Ba2SrTi3O9 (space group Pm), +2.4% isotropic strain within the (001) plane
functional: DFT-LDA
computed direct gap Eg,dir: 2.183 eV

HfZrTi2O8 (space group C222), +1.5% isotropic strain within the (001) plane
functional: B3LYP
computed direct gap Eg,dir: 4.068 eV

InAl2N3 (space group Cmc2_1), -2% isotropic strain within the (001) plane
functional: DFT (r2SCAN)
computed direct gap Eg,dir: 2.923 eV

beta-indium(III) iodide, -3% isotropic strain within the (001) plane
functional: HSE06@PBE
computed direct gap Eg,dir: 2.969 eV

ordered In0.5Ga0.5P (space group P3m1)
functional: HSEsol
computed direct gap Eg,dir: 1.239 eV
measured: In0.5Ga0.5P (alloy, F-43m): band gap 1.9 eV (295 K)

Sc3V3N8 (space group P-6)
functional: DFT (PBE)
computed direct gap Eg,dir: 1.131 eV

GeSi2O6 (space group C222), +1% [010] uniaxial strain
functional: DFT (PBEsol)
computed direct gap Eg,dir: 4.636 eV

Lu3CuS3Te2 (space group P-62m)
functional: DFT (PBE)
computed direct gap Eg,dir: 1.548 eV

Mg2Zn2Se3Te (space group Cm)
functional: PBEsol+D3(BJ)
computed direct gap Eg,dir: 1.308 eV

Ca2HfZrO6 (space group Fm-3m), using the Sr2HfZrO6 cell parameters
functional: DFT (PBE)
computed direct gap Eg,dir: 3.526 eV

SnGeSi10 (space group Cm), -3.6% biaxial (010) strain at constant perpendicular cell length
functional: DFT (PBE)
remark: doubtful: the gap is so narrow that the bands may be crossed or inverted
computed direct gap Eg,dir: 0.257 eV

InTlTeSe (space group Ima2)
functional: DFT-LDA
computed direct gap Eg,dir: 0.448 eV

Ba2ZrTiO6 (space group Fm-3m), external pressure of 5 GPa
functional: B3LYP
computed direct gap Eg,dir: 4.162 eV

BaSrHf2O6 (space group P4/mmm)
functional: HSE06@PBE
computed direct gap Eg,dir: 5.531 eV

LuInAsCl, isolated sheet
functional: PBE+D3(BJ)
computed direct gap Eg,dir: 2.311 eV

Sr2MgB2S6 (space group C2/m)
functional: HSE06+D3(BJ)
computed direct gap Eg,dir: 2.677 eV

Li2TaAsO6 (space group P4/m), on the lattice of Li2TaNbO6
functional: DFT (PBE)
remark: doubtful: the gap is so narrow that the bands may be crossed or inverted
computed direct gap Eg,dir: 0.857 eV

InGa2AlAs4 (space group Cm), +0.75% [001] uniaxial strain
functional: hybrid DFT (HSE06)
computed direct gap Eg,dir: 1.487 eV

BaSr2Sn3O9 (space group P4/mmm), +2.4% [110] uniaxial strain
functional: mBJ
computed direct gap Eg,dir: 2.946 eV

Ge2SbAlTe5 (space group P3m1)
functional: HSEsol
computed direct gap Eg,dir: 0.703 eV

PbTaSbO6 (space group F-43m)
functional: DFT (PBEsol)
computed direct gap Eg,dir: 2.808 eV

CaCdO2 (space group P4/mmm)
functional: HSE06+SOC
computed direct gap Eg,dir: 2.853 eV
measured: Cd0.5Ca0.5O (alloy, Fm-3m): optical gap 2.83 eV

Mg2CdSnO4 (space group Pmm2)
functional: SCAN
computed direct gap Eg,dir: 1.594 eV

In3AlGa2S3Se3 (space group Cm)
functional: DFT-LDA
computed direct gap Eg,dir: 0.667 eV